Simulation summary

Within PBEsol+DMFT, MgFePd6 (space group Cmcm) is found to have a maximum long-time d-shell magnetic moment in the paramagnetic phase of 2.938 Bohr magnetons and a largest unscreened (instantaneous) d-shell local moment of 3.043 Bohr magnetons.

Ga4Te2SeS (space group R3m) was studied in r2SCAN+D3(BJ), where its volume equals 26.6 Å³/atom.

Within r2SCAN meta-GGA, AgAl2AsSe2 (space group I-4m2) is found to have an enthalpy of formation of -0.68 eV per atom.

Co2FeAl (space group Fm-3m) (+2.4% biaxial strain in the (110) plane) was studied in DFT-LDA, where its electronic density of states near the Fermi level (within about 0.2 eV) equals 0.382 states/eV per atom, its mean Fermi speed equals 4.720 10⁵ m/s, its spin polarization around the Fermi energy equals 19.69 % and its max. atomic spin moment ms equals 2.649 Bohr magnetons. Experiment gives CoFe0.5Al0.5 (Pm-3m) an ordered moment of 2.68 μB (film, 10 nm, for Fe, 300 K, XMCD sum rules).

Within r2SCAN meta-GGA, NaFeO2 (space group R-3m) (on the lattice of NaCoO2) is found to have a max. atomic spin moment ms of 4.096 Bohr magnetons. When unstrained NaFeO2 (β, Pna21) is measured, the ordered moment is 4.2 μB (for Fe, 290 K).

Within MS0, Ba2IrCuO6 (space group Fm-3m) is found to have a volume of 13.2 Å³/atom.

Sc6CN2 (space group C2/m) was studied in r2SCAN meta-GGA, where its enthalpy of formation equals -1.19 eV per atom.

Within DFT-LDA, Sb2AsS2 (space group C2/m) (+2.25% (001) biaxial strain) is found to have an electronic density of states near the Fermi level (within about 0.2 eV) of 0.020 states/eV per atom.

Within PET-MAD-S 1.6 (machine-learned potential), K2TeAt6 (space group I4/m) is found to have a volume of 47.9 Å³/atom.

ZnTe (space group P6_422) (-1% (10-10) biaxial strain) was studied in SG4, where its electron band mass equals 0.06 m_e. Experiment gives unstrained ZnTe (cubic, F-43m) an electron mass of 0.122 m_e.

Within DFT (PBEsol), Sr2LaTaO6 (space group R-3) is found to have a volume of 15.0 Å³/atom.

W2ZrPd4Ge2Si2 (space group Immm) was studied in HSE06 hybrid DFT, where its electronic density of states near the Fermi level (within about 0.4 eV) equals 0.419 states/eV per atom.

Within r2SCAN+rVV10, BaSrAgSb (space group F-43m) is found to have an enthalpy of formation of -0.82 eV per atom.

Within rev-vdW-DF2, TaNb2WSe8 (space group Pmm2) is found to have an enthalpy of formation of -0.76 eV per atom.

Within SevenNet-l3i5 (machine-learned potential), Ni5AuAgIn5 (space group Cm) (remark: without LO-TO splitting) is found to have an ω_max(Γ) of 269 cm-1.

Within HISS, YZrTiNi9 (space group R3m) (-1% (0001) biaxial strain) is found to have a calculated bandgap energy of 0.00 eV.

VSeTe (space group P-3m1) was studied in TASK, where its electronic density of states near the Fermi level (within about 0.4 eV) equals 0.252 states/eV per atom, its spin polarization around the Fermi energy equals 36.55 % and its max. atomic spin moment ms equals 1.557 Bohr magnetons.

Within PBEsol+DMFT, Ru2Co8In5Ga (space group I4/mmm) is found to have a calculated bandgap energy of 0.00 eV.

Mg2SnTe4 (space group I-42m) was studied in optPBE-vdW, where its volume equals 37.1 Å³/atom.

VFe2Al (space group Fm-3m) (+1% (001) biaxial strain) was studied in DFT (PBEsol), where its electronic density of states near the Fermi level (within about 0.2 eV) equals 0.109 states/eV per atom, its total energy per atom referenced to zero strain equals 3.354 meV/atom and its avg. in-plane stress (+ = tension) equals 4.811 GPa.

MgScIn6 (space group P4/mmm) was studied in LAK, where its electronic density of states near the Fermi level (within about 0.2 eV) equals 0.512 states/eV per atom.

LaCo (space group P6_3/mmc) (+0.5% (0001) biaxial strain) was studied in DFT-LDA, where its volume equals 20.9 Å³/atom.

Ni4CoAl5 (space group P4/mmm) (lattice parameters set to Ni4AgAl5 values) was studied in DFT (PBEsol), where its calculated bandgap energy equals 0.00 eV.

Within r2SCAN meta-GGA, Ba3ZrTi2O9 (space group P-3m1) is found to have an orientationally averaged effective hole mass (harmonic average) of 1.218 m_e.

SmFe2C2 (space group I4/mmm) was studied in PET-OMat-S (machine-learned potential), where its elastic constant C44 equals 59.04 GPa, its Poisson's ratio (Hill) equals 0.273, its longitudinal sound velocity vl (polycrystalline) equals 5.773 km/s, its transverse elastic wave velocity in the polycrystal equals 3.226 km/s and its ΘD (elastic) equals 470.0 K.

InYAl2N4 (space group P3m1) (-1.5% (0001) biaxial strain) was studied in DFT (PBEsol), where its cell parameter a equals 3.320 angstrom, its cell length c equals 11.06 angstrom, its ρ equals 4.936 g/cm^3, its avg. NN distance rNN equals 1.979 angstrom, its minimum distance from Y to its nearest neighbors equals 2.129 angstrom and its longest Y–X distance (X = first-shell neighbor) equals 2.269 angstrom.

Within PBEsol+DMFT, CoIrSb2O8 (space group P-1) (+0.75% biaxial strain in the (010) plane) is found to have a maximum long-time d-shell magnetic moment in the paramagnetic phase of 0.194 Bohr magnetons, a largest unscreened (instantaneous) d-shell local moment of 1.282 Bohr magnetons and a m*/m_band of 1.082.

Sc3CoGa3Ge2 (space group P-62m) (+1.5% strain applied along the [1-100] axis) was studied in r2SCAN meta-GGA, where its cell parameter a equals 6.699 angstrom, its cell length c equals 3.924 angstrom, its ρ equals 6.024 g/cm^3, its avg. NN distance rNN equals 2.572 angstrom, its minimum distance from Sc to its nearest neighbors equals 2.636 angstrom and its longest Sc–X distance (X = first-shell neighbor) equals 3.167 angstrom.

CaK2I4 (space group C2/m) (lattice parameters set to CaTl2I4 values) was studied in HSEsol (remark: doubtful), where its electron band mass equals 0.63 m_e.

C22H8NiO6S12 (space group P2_1/c) was studied in r2SCAN+D3(BJ) (remark: without LO-TO splitting), where its ω_max(Γ) equals 3240 cm-1.

C2H4FNO (space group P-1) was studied in PBE0, where its calculated bandgap energy equals 7.17 eV.

In2S3 (space group R-3c) (-1% uniaxial strain along [11-20]) was studied in r2SCAN meta-GGA, where its electron band mass equals 0.10 m_e.